Calculated properties

compound & space group & case & functional & remark & result & observed \\
\hline
GaAlNP & P3m1 & neutral P interstitial, under +0.8% of biaxial strain in the (0001) plane, 32-atom cell & HSE06 & - & calculated energy gap between occupied and unoccupied states 0.164 eV; total magnetic moment per cell 1 μB; largest single-site spin moment (m_max) 0.259 μB & - \\
B2 TiZn & - & hafnium incorporated on the titanium sublattice, sublattice concentration 1/16 & PET-OMat-S (machine-learned potential) & - & substitutional energy 0.07 eV & - \\
zinc telluride(110) surface & - & d_slab = 4.4 Å & PBEsol & - & calculated bandgap energy 2.30 eV & bulk ZnTe (F-43m): band gap = 2.26 eV (298 K) \\
MnP2SnSeS5 & - & 2D form & LDA & doubtful: the cell and its end members may not have kept one structure & mixing energy relative to isostructural MnP2SnS6 and MnP2SnSe6 sheets 1.048 meV per atom & - \\
rhombohedral ordered InP0.2As0.8(11-20) surface & No. 160 & d_slab = 4.3 Å & PBEsol & - & electron affinity χ 3.62 eV & - \\
cubic intermetallic Co3Cu(111) surface & No. 221 & d_slab = 6.1 Å & PBE & - & net spin moment 1.31 μB/atom & - \\
monoclinic zirconium tin sulfide (ZrSnS4) & No. 10 & - & PET-OMat-S+D3(BJ) (machine-learned potential) & - & mean atomic volume 22.3 Å³ per atom & - \\
rhombohedral ordered RuGe0.25Si0.75 & No. 146 & bismuth incorporated on the silicon sublattice, sublattice concentration 1/12 & PBEsol & - & lattice constant a 6.752 Å; unit-cell parameter c 8.319 Å; mean dopant-site bond length (CN = 13) 2.850 Å; relative change in mean atomic volume 3.174 % & - \\
orthorhombic magnesium germanium nitride & - & neutral germanium self-interstitial, 32-atom cell, μ_i = μ_i(pure element) & PBEsol & - & formation energy E_f 6.75 eV & - \\
CrNiAs & P-62m & - & r2SCAN & - & electronic density of states near the Fermi level (within about 0.4 eV) 0.342 states/eV per atom; spin polarization ratio near the Fermi energy 26.15 %; largest single-site spin moment (m_max) 3.178 μB & ordered moment = 1.25 μB (powder, for Cr, neutron diffraction) \\
orthorhombic cadmium diphosphide & No. 33 & neutral missing phosphorus atom (site 1 of 2), 24-atom simulation cell, Cd-rich chemical potentials & r2SCAN & - & formation energy E_f 1.99 eV & - \\
rhombohedral Y3TlZnAs3P & No. 160 & - & PBE & - & E_form -0.79 eV per atom & - \\